First-principles data

| formula | symmetry | case | functional | result | measured |
|---|---|---|---|---|---|
| Sc6O | P-31m | - | PBEsol | average DOS within approximately ±0.2 eV of the Fermi level 1.467 states/eV per atom; Hill shear modulus 42.21 GPa; Young's modulus (Voigt–Reuss–Hill average) 105.9 GPa; elastic tensor component C11 131.7 GPa; elastic tensor component C12 48.51 GPa; elastic tensor component C13 37.90 GPa | - |
| tetragonal Ga₂ZnLu | P4/mmm, tetragonal | - | SevenNet-0 (machine-learned potential) | K_0 68 GPa | - |
| trigonal CuAuY₂Ge₂ | P3m1, trigonal | - | AM05 | heat of formation -0.80 eV atom⁻¹ | - |
| monoclinic ordered Ba₀.₅Ca₀.₅Mg₂SbBi | Cm, monoclinic | - | HSE06 | calculated band gap 1.28 eV | - |
| K2Na2ZrS3Se | Cm | - | HSE06 | calculated direct gap E_g,dir 4.076 eV | - |
| trigonal Mg₂CaSe₃ | P3̄m1, trigonal | lattice fixed to that of CaMg₂S₃ | r²SCAN | calculated direct gap E_g,dir 3.449 eV | - |
| tetragonal Al₄Cu₄Mo₃V | I4mm, tetragonal | - | r2SCAN+SOC | calculated band gap 0.00 eV | - |
| orthorhombic ordered CaMgAu₂Al₀.₅Ga₀.₅ | C222, orthorhombic | biaxially strained by -3% in the (010) plane | PBEsol | lowest Γ-point phonon frequency excluding acoustic modes (imaginary reported as negative) 29.45 1/cm | - |
| monoclinic TlRbSb₂S₄ | C2, monoclinic | - | r²SCAN | electron effective mass m* 0.65 m₀ | - |
| In3PAsBi | Imm2 | - | PBEsol | K_0 50 GPa | - |
| In3AlTe6 | Cm | - | LDA | calculated band gap 0.00 eV | - |
| trigonal ordered CdSe₀.₅Te₀.₅ | P3m1, trigonal | - | MACE-MPA-0 (machine-learned potential) | heat of formation -0.55 eV atom⁻¹ | - |
| rhombohedral C₃Si₇ | R3m, rhombohedral | - | MACE-MPA-0 (machine-learned potential) | elastic tensor component C11 146.4 GPa; elastic tensor component C12 62.26 GPa; elastic tensor component C13 105.2 GPa; elastic tensor component C33 176.8 GPa; elastic tensor component C44 -12.30 GPa | - |
| K2NiF4-type dibarium stannate | - | +3% uniaxial strain parallel to [100] | rigid-ion Morse (force field) | V/N 16.6 A^3/atom | unstrained Ba2SnO4 (I4/mmm): volume 16.17 Å³/atom (diffraction) |
| rhombohedral BaNiF₆ (barium hexafluoronickelate(IV)) | R3̄, rhombohedral | - | GW (G0W0 from PBE) | calculated direct gap E_g,dir 4.474 eV | - |
| ZnO | F-43m | +1.6% biaxial strain in the (110) plane | r2SCAN0 | calculated band gap 3.29 eV | unstrained ZnO (zinc blende, F-43m): band gap 3.27 eV |